PBEsol predicts that Pb$_3$Sn$_2$TiO$_9$ (No. 6) has a smallest first-neighbour distance of lead of 2.369 Å and a maximum distance from Pb to its first-shell neighbors of 2.699 Å. HSE06@PBE gives CdZnTe$_2$ (No. 156) ((0001)-plane biaxial strain: +1.6%, cell clamped out of plane) a theoretical lowest direct bandgap of 1.574 eV. PET-MAD-S 1.6 (machine-learned potential) gives Y$_2$Hf$_3$C$_4$P (No. 160) a bulk modulus B$_0$ of 146 GPa. GFN1-xTB (tight binding) predicts that h-BN (P63/mmc) (+1.6% uniaxial strain along [1-100], other dimensions held) (remark: without LO-TO splitting) has a highest phonon wavenumber at q = 0 (without LO–TO splitting) of 1218 1/cm. Measurements on unstrained BN (hexagonal, P63/mmc) find a highest zone-centre phonon of 1370 cm⁻¹ (Lorentz oscillator parameters from literature infrared data). HSEsol gives LaCuNCl (R3m) (at 3 GPa) a theoretical lowest direct bandgap of 3.393 eV. r²SCAN gives Ba2H3NO6 (P-62m) (-1% uniaxial strain along [0001]) a harmonic mean of the directional hole effective masses of 1.360 m0, a total energy per atom referenced to zero strain of 0.473 meV atom⁻¹ and a uniaxial stress σ (positive in tension) of -0.804 GPa. PBEsol predicts that Nb$_3$Tl (No. 223) has a mean atomic volume of 18 A^3/atom. In the lab, it shows a volume of 18.58 Å³/atom (diffraction). LDA predicts that Ru3PtRh2 (P3m1) (-1% biaxial strain in the (0001) plane) has an a-axis lattice constant of 2.662 Å, a cell parameter along the c axis of 13.02 Å, a density of 14.63 g/cm3, a mean NN distance of 2.605 Å, a smallest first-neighbour distance of ruthenium of 2.563 Å and a maximum distance from Ru to its first-shell neighbors of 2.732 Å. PBEsol predicts that Pb$_2$FeTaO$_6$ (No. 123) (remark: not the ground state) has a bulk modulus B$_0$ of 139 GPa. PBE predicts that W$_2$MoSi$_6$ (No. 21) (+2.4% (100) biaxial strain) has a total energy per atom referenced to zero strain of 22.73 meV atom⁻¹ and an average in-plane normal stress (+ tensile, − compressive) of 10.53 GPa. PBE+D4 predicts that Mg$_3$Zn$_5$S$_7$Se (No. 156) (remark: doubtful: it includes the strain energy of another functional's geometry) has a formation enthalpy of -1.1 eV per atom. MACE-MPA-0+D3(BJ) (machine-learned potential) gives GeSSe (No. 156) (remark: without LO-TO splitting) a highest phonon wavenumber at q = 0 (without LO–TO splitting) of 323 1/cm. PET-MAD-S 1.6 (machine-learned potential) predicts that Cd$_2$SSe (No. 156) (P3m1 ordering, 12% unlike pairs) has a relative energy taking the P3m1 atomic ordering with 25% unlike-species pairs as zero of -0.480 meV atom⁻¹. PET-OMat-S (machine-learned potential) gives VRh2Sn (I4/mmm) (+0.5% biaxial strain in the (001) plane) a total energy per atom referenced to zero strain of 0.665 meV atom⁻¹ and an average in-plane normal stress (+ tensile, − compressive) of 1.328 GPa. HSE06 predicts that CaPbHfTiO$_6$ (No. 6) (at a pressure of 3 GPa) (remark: doubtful: the cells may differ in a second way, such as a distortion that only some of them made, so their differences needn't come from the stated change) has a theoretical E$_g$ of 3.8 eV. LDA predicts that In2SeS (R3m) (-0.75% uniaxial strain along [0001]) has a minimum optical phonon frequency ω$_{min}$ at the Γ point (imaginary modes negative) of 43.14 1/cm. PBE gives WTiO4 (Cmmm) (+2% biaxial strain in the (010) plane) a maximum distance from W to its first-shell neighbors of 2.037 Å and a strain perpendicular to the (010) plane of -0.854 %. LDA gives GeSi$_4$ (No. 160) (uniaxial strain ∥ [0001]: +2%) an electron effective mass of 0.27 m0. PET-OMat-S (machine-learned potential) gives Ni$_3$Cu$_3$Sn$_2$ (No. 25) (at a pressure of 4 GPa) a mean atomic volume of 13 A^3/atom. LDA gives NiSi2 (I4/mmm) a mean atomic volume of 12 A^3/atom. Measurements on NiSi2 (Fm-3m) find a volume of 13.17 Å³/atom (diffraction). PBE predicts that Cu$_6$PtGa (No. 123) (-3% (110) biaxial strain) has a mean density of states in a window of roughly ±0.2 eV centred on E$_F$ of 0.358 states/eV per atom, a total energy per atom referenced to zero strain of 15.95 meV atom⁻¹ and an average in-plane normal stress (+ tensile, − compressive) of -6.258 GPa. PBEsol predicts that SrZrPt2Bi2 (R3m) (+1.5% biaxial strain in the (0001) plane) has a mean density of states in a window of roughly ±0.2 eV centred on E$_F$ of 0.111 states/eV per atom, a total energy per atom referenced to zero strain of 4.936 meV atom⁻¹ and an average in-plane normal stress (+ tensile, − compressive) of 2.143 GPa. CHGNet 0.3.0 (machine-learned potential) predicts that InGaPSb (No. 25) (-0.8% (001) biaxial strain) (remark: doubtful: it relaxed to a cell whose proportions differ from the given one's by over 8%) has a minimum optical phonon frequency ω$_{min}$ at the Γ point (imaginary modes negative) of 41.61 1/cm. MACE-MPA-0 (machine-learned potential) predicts that Co$_4$TiZrSi$_4$ (No. 12) has a modulus of rigidity (Hill average) of 96.47 GPa, a Hill-averaged Young's modulus of 247.1 GPa, a ν$_{VRH}$ of 0.281, a v$_L$ (polycrystal) of 7.206 km s⁻¹, a transverse acoustic velocity v$_T$ in polycrystalline form of 3.978 km s⁻¹ and a θ$_D$ from elastic constants of 557.4 K. r²SCAN predicts that KLiTa$_2$O$_6$ (No. 155) (at a pressure of 2 GPa) has a mean atomic volume of 12 A^3/atom. PBEsol predicts that BaSrCd$_4$Si$_4$ (No. 8) (+2% (001) biaxial strain) (remark: doubtful) has a mean density of states in a window of roughly ±0.2 eV centred on E$_F$ of 0.324 states/eV per atom. r²SCAN+D3(BJ) gives MoNbSe$_2$Te$_2$ (No. 156) a formation enthalpy of -0.6 eV per atom. PBE predicts that Fe2Pt3Ni3 (Pmm2) (+0.8% biaxial strain in the (001) plane) has a mean density of states in a window of roughly ±0.2 eV centred on E$_F$ of 0.829 states/eV per atom, a DOS spin polarization near E$_F$ of -55.74 %, a maximum local spin moment of 3.051 μ_B, a total energy per atom referenced to zero strain of 1.511 meV atom⁻¹ and an average in-plane normal stress (+ tensile, − compressive) of 2.102 GPa. PBE gives BaCdFeH$_6$ (No. 216) (cell parameters taken from BaSrFeH$_6$) a theoretical lowest direct bandgap of 1.232 eV. LDA predicts that Hf$_4$Ta$_3$ (No. 44) has a mean density of states in a window of roughly ±0.2 eV centred on E$_F$ of 1.292 states/eV per atom. PET-OMat-S (machine-learned potential) gives YPtCu$_4$ (No. 216) a modulus of rigidity (Hill average) of 40.39 GPa, a Hill-averaged Young's modulus of 109.5 GPa, an elastic tensor component C$_{11}$ of 176.5 GPa, an elastic tensor component C$_{12}$ of 100.8 GPa and an elastic tensor component C$_{44}$ of 42.18 GPa. PBEsol gives Hf$_2$VN$_3$ (No. 164) ((11$\bar{2}$0)-plane biaxial strain: +2.4%, cell clamped out of plane) a mean density of states in a window of roughly ±0.4 eV centred on E$_F$ of 0.501 states/eV per atom, a total energy per atom referenced to zero strain of 21.61 meV atom⁻¹ and an average in-plane normal stress (+ tensile, − compressive) of 13.32 GPa.